compound  space group  method  volume [Å³/atom]  experiment
indium monosulfide (InS)  #194  PBE+D3(BJ)  26  InS (Pnnm): volume = 23.29 Å³/atom (diffraction)